{"formula": "Al4NPAs2", "sg": "Pm", "xc": "r2SCAN meta-GGA", "formation energy [eV per atom]": -0.7}
{"formula": "NaGeAs", "sg": "No. 186", "xc": "B3PW91", "calculated band gap [eV]": 1.1}
{"formula": "Nb₄Pt", "sg": "No. 69", "xc": "DFT (PBEsol)", "volume [Å³ per atom]": 17}
{"formula": "CoMnO₃", "sg": "No. 148", "xc": "DFT (PBEsol)", "volume [Å³ per atom]": 9}
{"formula": "CdBeSSe", "sg": "No. 156", "xc": "r²SCAN+D3(BJ)", "electron effective mass [electron masses]": 0.25}
{"formula": "InGaAl₂N₄", "sg": "No. 166", "case": "biaxial ε∥ = +1%, (0001) plane", "xc": "r2SCAN meta-GGA", "volume [Å³ per atom]": 10}
{"formula": "Li₂ReCl₆", "sg": "No. 148", "xc": "optB86b-vdW", "remark": "doubtful: it includes the strain energy of another functional's geometry", "formation energy [eV per atom]": -1.3}
{"formula": "C15 LaNi₂", "experiment": "LaNi2 (phase not stated): band gap = 0 eV (a metal, no gap)", "xc": "PBEsol+DMFT", "calculated band gap [eV]": 0.0}
{"formula": "CsIrSe2", "sg": "P63/mmc", "xc": "PET-MAD-S 1.6 (machine-learned potential)", "volume [Å³ per atom]": 25}
{"formula": "MnGe₄S₂Se₃", "sg": "No. 160", "xc": "DFT (PBEsol)", "remark": "not the ground state", "largest spin moment on one atom [μB]": 4.226}
{"formula": "zinc-blende BeS", "sg": "F-43m", "xc": "DFT (PBEsol)", "mean electronic relative permittivity": 5.384, "long-wavelength refractive index (mean over directions)": 2.320, "birefringence (extraordinary less ordinary index)": 0.000}
{"formula": "In₃P₂As", "sg": "No. 164", "xc": "PET-MAD-S 1.6 (machine-learned potential)", "volume [Å³ per atom]": 21}
{"formula": "rock-salt caesium bromide", "sg": "No. 225", "experiment": "CsBr (CsCl type, Pm-3m): band gap = 7.3 eV (mostly low-temperature values)", "xc": "HSE06 hybrid DFT", "calculated band gap [eV]": 5.4}
{"formula": "In₆PAs₄Sb", "sg": "No. 156", "xc": "WC", "formation energy [eV per atom]": -0.2}
{"formula": "TaZn2Sb", "sg": "I-4m2", "xc": "r2SCAN meta-GGA", "resistivity times mean free path, ρλ (in the basal plane) [10⁻¹⁶ Ω m²]": 40.26, "resistivity times mean free path, ρλ (along c) [10⁻¹⁶ Ω m²]": 43.02}
{"formula": "Tl₂SnSTe₂", "sg": "No. 156", "xc": "rev-vdW-DF2", "lowest optical phonon at the zone centre (negative if imaginary) [cm⁻¹]": 38.41}
{"formula": "TaMo2VSi4", "sg": "Pmm2", "xc": "AM05", "calculated band gap [eV]": 0.0}
{"formula": "Sc₆Sn₂SiTe₃", "sg": "No. 12", "xc": "r2SCAN meta-GGA", "density [g/cm³]": 5.095, "mean distance to the nearest neighbour [Å]": 2.828, "lattice constant a [Å]": 7.126, "lattice constant b [Å]": 12.33, "lattice constant c [Å]": 7.213, "β of the conventional cell [°]": 109.2}
{"formula": "AlNb₂B₆", "sg": "No. 191", "case": "fixed MgNb₂B₆ cell", "xc": "r²SCAN+rVV10", "density of states within about 0.2 eV of the Fermi level [states/eV per atom]": 0.243}
{"formula": "KN₃ (potassium azide)", "sg": "No. 166", "experiment": "KN3 (I4/mcm): volume = 16.62 Å³/atom (diffraction)", "xc": "DFT-LDA", "volume [Å³ per atom]": 19}
{"formula": "Co₂NiMgN", "sg": "No. 123", "xc": "SCAN", "calculated band gap [eV]": 0.0}
{"formula": "Ti₃Ir₂Ga₃", "sg": "No. 189", "xc": "DFT (PBEsol)", "formation energy [eV per atom]": -0.7}
{"formula": "Ca₂HfZr₃Ir₄", "sg": "No. 21", "xc": "AM05", "remark": "doubtful: it includes the strain energy of another functional's geometry", "energy of mixing from CaHf2Ir2 and CaZr2Ir2 in the I4/mmm structure [meV/atom]": 0.752}
{"formula": "A15 V3Pd", "sg": "Pm-3n", "xc": "PET-OMAD-S (machine-learned potential)", "bulk modulus [GPa]": 208}